First-principles data

When Cu4InSn2Sb in I4/mmm is calculated with HSE06 hybrid DFT, the formation energy from the elements is 0.22 eV atom⁻¹.
We ran rVV10 on Ga7AlS8 in P3m1 and found that its frequency of the lowest Γ-point optical mode (negative values denote imaginary frequencies) is 15.35 cm⁻¹.
We ran PET-OMat-S (machine-learned potential) on La2Pd4Pt2In in C2/m and found that its Voigt–Reuss–Hill shear modulus is 34.78 GPa, its isotropic Young's modulus in the Voigt–Reuss–Hill (VRH) scheme is 94.40 GPa, its Poisson's ratio (Hill) is 0.357, its polycrystalline P-wave velocity is 3.787 km/s, its speed of sound (shear waves, polycrystal) is 1.784 km/s and its θD from elastic constants is 218.8 K.
When WMo3S2Se6 in P3m1 is calculated with rev-vdW-DF2, the strong optical absorption onset E_onset at 10 μm⁻¹ is 1.718 eV, the 589 nm reflectivity is 46.40 %, the index of refraction at 589 nm is 5.029, the optical extinction coefficient at a wavelength of 589 nm is 1.088, the index of refraction at 193 nm is 1.462 and the optical extinction coefficient at a wavelength of 193 nm is 2.139.
We ran PET-OMAD-S (machine-learned potential) on Zn4Ag4Bi3Sb in I4mm and found that its second-order elastic constant C44 is 9.60 GPa, its Poisson's ratio (Hill) is 0.401, its polycrystalline P-wave velocity is 2.983 km/s, its speed of sound (shear waves, polycrystal) is 1.212 km/s and its θD from elastic constants is 149.3 K.
When Cs2PdF3I in Amm2 is calculated with DFT-LDA (remark: doubtful: it includes the strain energy of another functional's geometry), the formation energy from the elements is -2.04 eV atom⁻¹.
When Pb5STe4 in R-3m is calculated with GFN1-xTB (tight binding), the Voigt–Reuss–Hill shear modulus is 49.37 GPa, the isotropic Young's modulus in the Voigt–Reuss–Hill (VRH) scheme is 127.2 GPa, the second-order elastic constant C11 is 169.9 GPa, the second-order elastic constant C12 is 42.32 GPa, the second-order elastic constant C13 is 89.33 GPa and the second-order elastic constant C33 is 119.8 GPa.
In experiments on C4H8N2S2 (C2/c) at ambient pressure, the volume is 9.57 Å³/atom (273 K, diffraction). When C4H8N2S2 in C2/c (at a pressure of 2 GPa) is calculated with HSE06+D3, the atomic volume is 8.6 Å³/atom.
We ran MVS on Co5Cu3 in R-3m and found that its total magnetic moment per atom is 1.15 μB per atom.
We ran DFT (PBEsol) on Mn2CoIn in F-43m ((001) biaxial strain, ε = +3.6%) (remark: doubtful) and found that its atomic volume is 13.6 Å³/atom.
When 1T-Sc2CCl2 in P-3m1 is calculated with rVV10 (remark: doubtful), the orientationally averaged effective hole mass (harmonic average) is 0.991 m₀.
We ran DFT (PBEsol) on Fe5Sn2Si in Cmmm ([010] axis strained uniaxially by +3%) (remark: not the ground state) and found that its cell parameter a is 5.700 angstrom, its unit cell dimension b is 12.41 angstrom, its unit-cell edge length c is 5.702 angstrom, its mass density is 8.973 g/cm^3, its average nearest-neighbor distance is 2.473 angstrom and its shortest Sn–X distance (X in the first shell) is 2.656 angstrom.
When Sn8GePb7 in P-4 (-1.6% biaxial strain in the (110) plane) is calculated with DFT (PBEsol), the atomic volume is 36.1 Å³/atom.
We ran r2SCAN+D3(BJ) on CaPS3 in R-3 ([1-100] axis strained uniaxially by +4.5%) and found that its E(ε) − E(0) is 8.718 meV atom⁻¹ and its σ (uniaxial, tension positive) is 2.683 GPa.
When Zr3S4Te2 in P3m1 (at 6 GPa) is calculated with DFT-LDA, the calculated band-gap energy is 0.00 eV.
We ran mBJ on AcCuF6 in R-3m (remark: not the ground state) and found that its largest single-site spin moment (m_max) is 1.292 Bohr magnetons.
We ran MACE-MPA-0 (machine-learned potential) on Hf3RhFe2Al3 in P-62m (remark: without LO-TO splitting) and found that its highest optical phonon frequency at Γ is 289 cm⁻¹.
We ran r2SCAN+rVV10 on Mn2Ti3AlS8 in R-3m and found that its atomic volume is 18.9 Å³/atom.
In experiments on unstrained Bi2O3 (β, tetragonal, P-421c), the band gap is 2.58 eV. When Bi2O3 (bismuth oxide) in P-421c ((001) biaxial strain, ε = -1%) is calculated with MVS, the calculated band-gap energy is 2.28 eV.
When PbHfN2O8 in P-3 is calculated with RPA@r2SCAN, the formation energy from the elements is -0.93 eV atom⁻¹.
We ran HSE06 hybrid DFT on W5Ni in Cmmm and found that its calculated band-gap energy is 0.00 eV.
When PbBeZn2Te4 in P3m1 is calculated with DFT (PBEsol), the calculated band-gap energy is 0.32 eV.
When Mo4SeTe7 in P3m1 (-2.4% biaxial strain in the (0001) plane) is calculated with GLLB-SC, the calculated band-gap energy is 0.87 eV.
We ran DFT-LDA on Na2PdBr6 in R-3 and found that its Voigt–Reuss–Hill shear modulus is 10.00 GPa, its isotropic Young's modulus in the Voigt–Reuss–Hill (VRH) scheme is 26.89 GPa, its second-order elastic constant C11 is 43.27 GPa, its second-order elastic constant C12 is 21.22 GPa and its second-order elastic constant C13 is 23.82 GPa.
When 1T-silicon ditelluride is calculated with HSE06+D3(BJ) (remark: doubtful: the k-mesh, or the interpolation on it, may be too coarse), the average DOS within approximately ±0.2 eV of the Fermi level is 0.309 states/eV per atom and the Fermi velocity averaged over the Fermi surface is 5.612 10⁵ m/s.
When Rb4HfS4 in I-42m is calculated with GW (G0W0@r2SCAN), the calculated minimum direct band gap is 4.485 eV.
We ran rSCAN on PtTe in P63/mmc and found that its average DOS within approximately ±0.2 eV of the Fermi level is 0.525 states/eV per atom and its Fermi velocity averaged over the Fermi surface is 6.717 10⁵ m/s.
When C10H8N6 in P21 (at a pressure of 0.5 GPa) is calculated with HSE06+D3, the calculated minimum direct band gap is 4.954 eV.
We ran HSE06+D3 on WMoSe4 in Amm2 and found that its mass density is 8.139 g/cm^3, its average nearest-neighbor distance is 2.510 angstrom, its cell parameter a is 13.14 angstrom, its unit cell dimension b is 6.537 angstrom and its unit-cell edge length c is 11.32 angstrom.
We ran DFT (PBEsol) on Cs2InBiI6 in R3 (strained +2.25% in shear between [1-100] and [0001]) (remark: doubtful: the cells may differ in a second way, such as a distortion that only some of them made, so their differences needn't come from the stated change) and found that its orientationally averaged effective hole mass (harmonic average) is 0.063 m₀, its E(ε) − E(0) is -1.167 meV atom⁻¹ and its tangential stress is -0.050 GPa.
We ran r2SCAN meta-GGA on ScZr5 in Cm (at 0.5 GPa) and found that its distance from scandium to the furthest atom in its first coordination sphere is 3.286 angstrom and its volume strain εV is -0.561 %.
We ran PET-OMat-S (machine-learned potential) on Sc5Sb4Se in I4/m and found that its second-order elastic constant C44 is 23.80 GPa, its Poisson's ratio (Hill) is 0.273, its polycrystalline P-wave velocity is 4.644 km/s, its speed of sound (shear waves, polycrystal) is 2.594 km/s and its θD from elastic constants is 295.7 K.